DFT results

| crystal | space group | system | functional | result | experimental value |
|---|---|---|---|---|---|
| monoclinic La3Ge2Si2 | C2/m | compare: mixture | DFT-PBEsol | volume calculated with the PBEsol functional 24.01 Å³/atom; E_f (PBEsol) -0.816 eV/atom | - |
| C14 Laves phase TiFe2 | P63/mmc | - | DFT-r2SCAN | formation energy per atom -0.2 eV/atom | formation enthalpy = -87.4 kJ/mol, or -0.302 eV/atom (hexagonal, 298 K) |
| Zn2TeS | I-42d | (102) surface | DFT-r2SCAN | γ_surf 0.4 J m-2 | - |
| zincblende magnesium selenide | - | - | r2SCAN+rVV10 | crystal density 3.29 g/cm³; cohesive energy 3.71 eV/atom | MgSe (cubic): density = 4.2 g/cm³; MgSe (phase not stated): cohesive energy = 662 kJ/mol, or 3.43 eV per atom (heats of formation) |
| monoclinic AgAsO2 | C2 | - | AFQMC on the volume (against r2SCAN) | AFQMC volume correction 0.7 % | - |
| NbBO4 | I41/amd | - | DFT-r2SCAN | formation energy per atom -2.8 eV/atom | - |
| scheelite-type zirconium germanate | - | - | DFT-r2SCAN | volume per atom 11 Å³/atom | volume = 10.41 Å³/atom (diffraction) |
| orthorhombic BeSiN2 | Pna21 | - | DFT-HSE06 | theoretical energy band gap 6.5 eV | - |
| SrScSi4N7 | P63mc | - | diffusion Monte Carlo on cohesion (with LDA's fixed nodes) | DMC cohesive energy 5.986 eV/atom | - |
| tetragonal TiFeNi14 | P4/mmm | - | DFT-r2SCAN | magnetic moment 0.7 μ_B/atom | - |
| LaPdPtGa2 | P4/nmm | (102) surface | DFT-r2SCAN | γ_surf 1.2 J m-2 | - |
| CaNi4O6 | Cmcm | - | DFT-r2SCAN | site magnetic moment (max.) 1.57 μ_B; magnetisation μ0M 0.00 T; abs(P(EF)) 0.00 %; ferromagnetic stabilization energy relative to the lowest competing magnetic order -28 meV per magnetic atom | - |
| CoF3 | R-3c | - | DFT-HSE06 | theoretical direct gap Eg^dir 4.13 eV; crystal density 3.70 g/cm³; formation energy with respect to competing phases -165 meV atom⁻¹ | density = 3.88 g/cm³ (hexagonal) |
| δ-yttrium dihydride | Fm-3m | - | DFT-r2SCAN | rutile-phase energy relative to the reference structure 282 meV atom⁻¹ | - |
| zircon-type LuVO4 | I41/amd | (310) surface | DFT-r2SCAN | γ_surf 0.8 J m-2 | - |
| monoclinic Zr2NiGe | P21/m | - | the RPA on the bulk modulus (on r2SCAN's orbitals) | RPA bulk modulus 144.1 GPa | - |